First-principles data

## rocksalt gallium nitride in Fm-3m, No. 225
DFT-r2SCAN results
B/G ratio: 1.50
longitudinal sound velocity vL: 7.89 km s⁻¹
transverse sound velocity: 4.68 km s⁻¹
mean sound speed: 5.19 km s⁻¹
Debye temperature: 732 K
κL,min: 2.2 W m⁻¹ K⁻¹
experiment: GaN (P63mc): transverse speed of sound 4.44 km/s (from the single-crystal elastic constants), mean speed of sound 4.939 km/s (single crystal, average of measured single-crystal elastic constants); GaN (wurtzite, P63mc): longitudinal speed of sound 8 km/s, Debye temperature 600 K

## SrGe₂O₅ in P-1, No. 2
DFT-r2SCAN results
B/G ratio: 2.10
longitudinal sound velocity vL: 6.07 km s⁻¹
transverse sound velocity: 3.28 km s⁻¹
mean sound speed: 3.66 km s⁻¹
Debye temperature: 476 K
κL,min: 1.3 W m⁻¹ K⁻¹